DFT results

Compound  Space group  Theory  Cell parameter a [Å]  c-axis lattice parameter [Å]  experimental value
corundum-type Mg₄Ta₂O₉  P3̄c1  r2SCAN+D4  5.145  13.996  a = 5.163, c = 14.035 Å (single crystal, single-crystal X-ray diffraction)